Simulation summary

Crystal; Space group; Case; Functional; Remark; Result; lab value
rhombohedral barium titanate; -; -; PBE; -; electron effective mass 0.94 electron masses; BaTiO3 (phase not stated): electron mass 10 m_e (smallest effective mass, slightly oxygen-deficient)
cubic barium fluoride; Fm-3m, #225; +2.4% uniaxial strain along [001]; vdW-DF; -; "energy relative to the unstrained cell 2.793 meV/atom; uniaxial stress, positive in tension 1.851 GPa"; -
Cu₂La; P6/mmm, #191; -; PBEsol; -; phonon-limited resistivity at 300 K 18.1 μΩ cm; -
B₂TaZr; P4/mmm, #123; -; PBEsol; -; calculated band gap 0.00 eV; -
B4P3N; Cm; -; PET-OMAD-S (machine-learned potential); -; formation energy -0.32 eV per atom; -
Al3GaP4; P-43m; -; GFN1-xTB (tight binding); -; energy of mixing from GaP and AlP in the F-43m structure -35.15 meV/atom; -
ordered KBr₀.₂₅Cl₀.₇₅; Pm-3m, #221; -; PET-OMAD-S (machine-learned potential); -; "transverse speed of sound in a polycrystal 2.032 km/s; elastic Debye temperature 212.8 K"; -
AuMg; P4/nmm, #129; on the lattice of TiAu; SCAN; -; "density of states within about 0.2 eV of the Fermi level 0.294 states/eV per atom; mean Fermi velocity 10.02 10⁵ m/s"; -
dicobalt phosphide; Fm-3m, #225; -; PBE; doubtful; density of states within about 0.2 eV of the Fermi level 0.537 states/eV per atom; -
rock-salt ScS; Fm-3m; -; PET-MAD-S 1.6 (machine-learned potential); without LO-TO splitting; highest zone-center phonon 324 cm⁻¹; -
alpha-aluminum; -; -1.5% biaxial strain in the (001) plane; PBEsol; -; "resistivity times mean free path, ρλ (in the basal plane) 5.131 10⁻¹⁶ Ω m²; resistivity times mean free path, ρλ (along c) 4.933 10⁻¹⁶ Ω m²"; -
dibarium nitride; R-3m, #166; -; PBEsol+D3(BJ); doubtful: it includes the strain energy of another functional's geometry; formation energy -0.58 eV per atom; -
smithsonite (zinc carbonate); -; -; GW (G0W0 from PBEsol); -; calculated band gap 6.16 eV; -
CsCl-type RuTi; -; +1% biaxial strain in the (001) plane, other dimensions held; PBEsol; -; "density of states within about 0.2 eV of the Fermi level 0.269 states/eV per atom; mean Fermi velocity 6.460 10⁵ m/s; Drude plasma energy (mean over directions) 4.831 eV; Drude plasma energy (in the basal plane) 4.826 eV; Drude plasma energy (along c) 4.842 eV; resistivity times mean free path, ρλ (mean over directions) 15.06 10⁻¹⁶ Ω m²"; -
zinc-blende indium phosphide; -; -; PBEsol; -; volume 25.3 Å³ per atom; volume 25.27 Å³/atom (diffraction)
CaSn; Cmcm, #63; -; PET-OMAD-S (machine-learned potential); -; bulk modulus 38 GPa; -